Formula, Symmetry, System, Theory, Remark, Result, expt.
Ga2SeS, P-6m2, -, PBE+D3(BJ), doubtful, "⟨ε∞⟩ 7.174; n_avg (long-wavelength limit, mean over directions) 2.678", "Ga2SeS (alloy, P63/mmc): electronic permittivity = 6.21 (single-oscillator fit of optical refractive index)"
trigonal CdMnTe2, P-3m1, -, DFT (LDA), -, mean magnitude of the group velocity on the Fermi surface 3.711 10⁵ m/s; spin polarisation in the vicinity of the Fermi level -10.04 %; highest spin moment of any atom 3.814 μB, -
Sr4Cr6MoO16, C2, -, DFT (r2SCAN), -, highest spin moment of any atom 2.750 μB, -
Mg2PI, P3m1, -, SCAN, -, electron band mass 0.35 m0, -
rhombohedral ordered LiTa0.5Nb0.5O3, R3, (0001) plane strained biaxially by +0.8%, DFT (LDA), doubtful, electron band mass 1.23 m0, -
tetragonal MnPdCo2, P4mm, -, optB88-vdW, -, mean density of states in a window of roughly ±0.2 eV centred on EF 1.263 states/eV per atom; spin polarisation in the vicinity of the Fermi level -31.76 %; highest spin moment of any atom 3.361 μB, -
orthorhombic ordered VTa0.5Nb0.5O4, Imm2, -1.6% uniaxial deformation along [010], PET-OMat-S (machine-learned potential), -, "strain energy 3.573 meV/atom; σ (uniaxial, tension positive) -6.145 GPa", -
GaIn3Sb4, Amm2, +2.4% uniaxial strain along [010], DFT (PBEsol), -, maximum first-shell bond length around antimony 2.854 Å; average lateral strain -0.655 %, -
orthorhombic LiMg14Hf, Amm2, -, DFT (PBE), doubtful: it includes the strain energy of another functional's geometry, formation energy per atom 0.0 eV atom⁻¹, -
monoclinic Pt2AuAg, P2/m, "+1.5% equibiaxial strain in (001), other strain components zero", DFT (PBEsol), -, "mean density of states in a window of roughly ±0.2 eV centred on EF 0.528 states/eV per atom; strain energy 10.53 meV/atom; average in-plane normal stress (+ tensile, − compressive) 6.832 GPa", -
cubic Ni7Au, Fm-3m, +3% shear deformation between [110] and [001], DFT (PBEsol), -, avg. NN distance rNN 2.491 Å; shortest Ni nearest-neighbour distance 2.491 Å; maximum first-shell bond length around nickel 2.544 Å, -
trigonal LaYO3, P-3m1, "+1% equibiaxial strain in (10-10), other strain components zero", DFT (PBEsol), -, avg. NN distance rNN 2.339 Å; shortest Y nearest-neighbour distance 2.248 Å; maximum first-shell bond length around yttrium 2.260 Å, -
monoclinic TaSbO5, P2/m, -, DFT (PBE), -, electron band mass 0.29 m0, -
BaTaO3, Pm-3m, +3% biaxial strain in the (111) plane, DFT (PBE), -, atomic volume 14 A^3/atom, -
S, P3121, -, CHGNet 0.3.0 (machine-learned potential), -, atomic volume 38 A^3/atom, S (Fddd): volume = 25.52 Å³/atom (diffraction)
monoclinic RuIrCo2, C2/m, +1.6% uniaxial deformation along [010], DFT (r2SCAN), -, mean density of states in a window of roughly ±0.2 eV centred on EF 1.084 states/eV per atom; mean magnitude of the group velocity on the Fermi surface 3.840 10⁵ m/s; spin polarisation in the vicinity of the Fermi level -22.60 %; highest spin moment of any atom 2.056 μB, -